DFT results

Formula & Symmetry & Case & measured & Functional & Remark & Result \\
\hline
monoclinic Li4 S6 Si1 Sn1 & Cm & - & - & PBEsol & - & volume 20.6 Å3/atom \\
trigonal La1 P2 Pt2 Sr1 & P-3m1 & - & - & r2SCAN & - & ρph(300 K) in the ab plane 14.32 μΩ-cm; phonon-limited resistivity along the c axis at 300 K 719.0 μΩ-cm; electron-phonon coupling strength λ 0.294; electron mean free path λ (300 K) 14.07 nm \\
Mo3Se4TeS & Cm & - & - & r2SCAN+rVV10 & - & lowest ω_opt(Γ) (< 0 if imaginary) -46.15 cm⁻¹ \\
MnSeTe & P3m1 & - & - & rVV10 & - & volume 23.9 Å3/atom \\
cubic PtGe₂ (platinum digermanide) & Fm-3m & - & PtGe2 (Pnnm): band gap 0 eV (metallic, no gap) & optB86b-vdW & - & computed Eg 0.00 eV \\
rhombohedral Hg2 Se4 Te1 Zn3 & R3m & at 2 gigapascals & - & Stillinger-Weber (force field) & - & lowest ω_opt(Γ) (< 0 if imaginary) 31.79 cm⁻¹ \\
tetragonal Ca1 N2 Ti1 & I-42d & - & - & HSE06 & - & computed minimum direct energy gap 3.851 eV \\
InAl4SbAs4 & Imm2 & +1.5% biaxial strain in the (001) plane & - & PBEsol & - & total energy per atom referenced to zero strain 3.177 meV atom⁻¹; ⟨σ∥⟩ (tension positive) 1.334 GPa \\
tetragonal B1 O4 V1 & I4₁/amd & constrained to the BTaO₄ lattice & - & HLE17 & - & computed minimum direct energy gap 0.759 eV \\
tetragonal As4 Mg1 Pb2 Zn1 & I-4 & +2.4% strain applied along the [100] axis & - & PBEsol & - & total energy per atom referenced to zero strain 1.662 meV atom⁻¹; uniaxial stress (+ tensile, − compressive) 0.844 GPa \\
monoclinic Ga1 Li2 Mg2 O6 Tl1 & C2 & - & - & r2SCAN+D3(BJ) & without LO-TO splitting & maximum zone-center phonon frequency (no LO-TO splitting) 610 cm⁻¹ \\
scheelite-type calcium molybdenum oxide & I4₁/a & +2% strain applied along the [001] axis & unstrained CaMoO4 (tetragonal scheelite, I41/a): band gap 3.79 eV (powder, UV-vis diffuse reflectance) & DD-r2SCANH & - & computed Eg 6.13 eV \\
tetragonal Co₂B (dicobalt boride) & I4/mcm & biaxially strained by +1.6% in the (001) plane, cell otherwise fixed & - & HSE06 & - & lowest ω_opt(Γ) (< 0 if imaginary) -606.9 cm⁻¹ \\
orthorhombic Ge1 Si4 Sn5 & Imm2 & - & - & HSE06 & - & E_f 0.12 eV/atom \\
tetragonal Au2 Ga2 La1 & I4/mmm & - & - & PBEsol & - & computed Eg 0.00 eV \\
monoclinic Ag5 Ir2 & C2/m & - & - & PBEsol & - & incompressibility 151 GPa \\